{"formula": "monoclinic MgHg3Zn4S8", "sg": "No. 6", "case": "+2.25% uniaxial strain along [100]", "xc": "DFT (LDA)", "calculated minimum direct band gap [eV]": 0.472}
{"formula": "trigonal PbMgS2", "sg": "No. 156", "xc": "HSE06@PBE", "calculated minimum direct band gap [eV]": 2.255}
{"formula": "willemite-II Si3N4", "sg": "I-43d", "expt.": "Si3N4 (Fd-3m): band gap 5.05 eV", "xc": "DFT-HSE06", "calculated minimum direct band gap [eV]": 5.665}
{"formula": "Sn2SSe", "sg": "Pmn21", "xc": "r2SCAN+rVV10", "calculated minimum direct band gap [eV]": 1.045}
{"formula": "trigonal indium(III) sulfide", "sg": "No. 164", "case": "-1% biaxial strain in the (0001) plane", "expt.": "unstrained In2S3 (β, I41/amd): smallest direct gap 2.03 eV (300 K, optical)", "xc": "HSE06@PBE", "calculated minimum direct band gap [eV]": 1.851}
{"formula": "trigonal MgGeO2", "sg": "No. 156", "xc": "PBE+U", "calculated minimum direct band gap [eV]": 1.743}
{"formula": "Sc5AlN6", "sg": "C2/m", "case": "-1% biaxial strain in the (001) plane", "xc": "DFT-PBEsol", "remark": "doubtful: the gap is so narrow that the bands may be crossed or inverted", "calculated minimum direct band gap [eV]": 0.083}
{"formula": "2H-SiC", "sg": "P63mc", "case": "-1.5% uniaxial strain along [11-20]", "expt.": "unstrained SiC (3C, F-43m): smallest direct gap 6.0 eV (298 K)", "xc": "GW (G0W0 from PBEsol)", "calculated minimum direct band gap [eV]": 5.032}
{"formula": "Ge2BiSbTe5", "sg": "R3m", "xc": "DFT-HSE06", "remark": "doubtful: the step to a band edge, which was taken from another method's bands, may not hold here", "calculated minimum direct band gap [eV]": 0.443}
{"formula": "tetragonal NaSb2NbO6", "sg": "No. 99", "xc": "r2SCAN+rVV10", "calculated minimum direct band gap [eV]": 1.495}
{"formula": "molybdenum diselenide", "case": "2D sheet, +0.75% biaxial strain in its plane", "xc": "MS2", "calculated minimum direct band gap [eV]": 1.448}
{"formula": "trigonal calcium nitride hydride", "sg": "No. 164", "case": "on the lattice of Ca2NF", "xc": "DFT-PBE", "calculated minimum direct band gap [eV]": 1.860}